Al3AsP2 (space group P3m1); LDA; B_0 84 GPa
EuLi2Ag3 (space group Cmmm); SevenNet-0 (machine-learned potential); B_0 44 GPa
SbInSe2Te (space group R3m); SevenNet-0+D3(BJ) (machine-learned potential); B_0 42 GPa
1T-hafnium diselenide (space group P-3m1); optB88-vdW; B_0 38 GPa
CdZn2STe2 (space group Cm); PBEsol; B_0 53 GPa
CdHgSTe (space group P4/mmm); PET-MAD-S 1.6 (machine-learned potential); B_0 62 GPa
Na2Mg5Sn3 (space group I4/mmm); PET-OMAD-S (machine-learned potential); B_0 27 GPa
zinc-blende ZnS; PET-OMat-S (machine-learned potential); B_0 69 GPa [experimental value: bulk modulus = 76.6 GPa (β)]
cubic rubidium manganese trifluoride; LDA+U; B_0 76 GPa [experimental value: bulk modulus = 67 GPa (from the measured elastic constants of Rousseau et al. 1974)]
BaHfInGe2 (space group Cmmm); PET-OMAD-S (machine-learned potential); B_0 57 GPa
ordered Sc0.75In0.25N (space group Pm-3m); PET-MAD-S 1.6 (machine-learned potential); B_0 197 GPa
gamma-CuTi-type ZrAg; PBEsol; B_0 121 GPa
RbYCr2O6 (space group P4/mmm); PET-OMat-S (machine-learned potential); B_0 150 GPa
Hg3Zn3TeS2Se3 (space group P31m); Stillinger-Weber (force field); B_0 66 GPa
NiH (space group Fm-3m); PET-OMat-S (machine-learned potential); B_0 208 GPa [experimental value: bulk modulus = 191 GPa (gamma2, fcc metal lattice with octahedral H (rocksalt), powder, 300 K, x-ray diffraction equation of state)]
Sn3CGe2 (space group I-4m2); LDA; B_0 70 GPa
PdWS4 (space group Imma); PET-OMat-S (machine-learned potential); B_0 40 GPa
L12 LaPd3 (space group Pm-3m); PBEsol; B_0 130 GPa
Ti2TaNbN4 (space group P2/m); PET-MAD-S 1.6 (machine-learned potential); B_0 265 GPa
Li5AgCl6 (space group C2/m); PET-OMAD-S+D3(BJ) (machine-learned potential); B_0 43 GPa
ordered In0.75Al0.25N (space group P3m1); GFN1-xTB (tight binding); B_0 80 GPa
rock-salt scandium arsenide (space group Fm-3m); PBE; B_0 86 GPa
In4Al2P3Sb3 (space group Cm); PBEsol; B_0 57 GPa
zinc-blende cadmium selenide (space group F-43m); PBE; B_0 44 GPa [experimental value: CdSe (P63mc): bulk modulus = 55 GPa]